Simulation summary

Within HSE06 hybrid DFT, PtNiCuAl₃ in P3m1, no. 156 (uniaxial [1-100] strain of +1.2%) is found to have a theoretical energy gap of 0.00 eV.
Within HSE06 hybrid DFT, Pb₅Si₇ in P3m1, no. 156 is found to have a theoretical energy gap of 0.00 eV.
Within vdW-DF, ordered Ta₀.₅Nb₀.₅W in F-43m, no. 216 (keeping the TaW₂Mo lattice) is found to have a theoretical energy gap of 0.00 eV.
Within HSE06 hybrid DFT, Li₂CdPbO₄ in I-42m, no. 121 is found to have a theoretical energy gap of 2.04 eV.
Mg2Hg3Zn3S8 in P3m1 was studied in B1WC, where its theoretical energy gap equals 1.40 eV.
Within N12-SX, SrPt4Ag in F-43m (on the lattice of CaPt4Ag) is found to have a theoretical energy gap of 0.00 eV.
Within B1WC, Pb4CdSe5 in R-3m is found to have a theoretical energy gap of 0.81 eV.
In3Au4Zn in P4/mmm (on the lattice of Mg3Au4Zn) was studied in HSE06 hybrid DFT, where its theoretical energy gap equals 0.00 eV.
Within LAK, GaAl5N4P2 in P3m1 (at 4.5 GPa) is found to have a theoretical energy gap of 0.00 eV.
Within r2SCAN meta-GGA, SnTeSe in Pmn2₁, no. 31 is found to have a theoretical energy gap of 0.00 eV.
LaAl₂In₃Te₆ in Cm, no. 8 was studied in DFT (PBEsol), where its theoretical energy gap equals 0.00 eV.
Within HSE06 hybrid DFT, IGZO in R3m, no. 160 is found to have a theoretical energy gap of 3.04 eV. Experiment gives InGaZnO4 (R-3m) a band gap of 3.27 eV (powder, optical gap).
SrLaZnNbO6 in P1 (on the lattice of BaLaZnNbO6) was studied in HSE06 hybrid DFT, where its theoretical energy gap equals 5.04 eV.
Within GW (G0W0@HSE06), trigonal Se in P3121 (+2.25% shear strain between [0001] and [1-100]) is found to have a theoretical energy gap of 1.82 eV. When unstrained Se (P3121) is measured, the band gap is 1.86 eV.
BeCdSe2 in Pmn21 was studied in DFT (PBEsol), where its theoretical energy gap equals 1.39 eV.
MoCoRh5Ga in Pmmm was studied in HSEsol, where its theoretical energy gap equals 0.00 eV.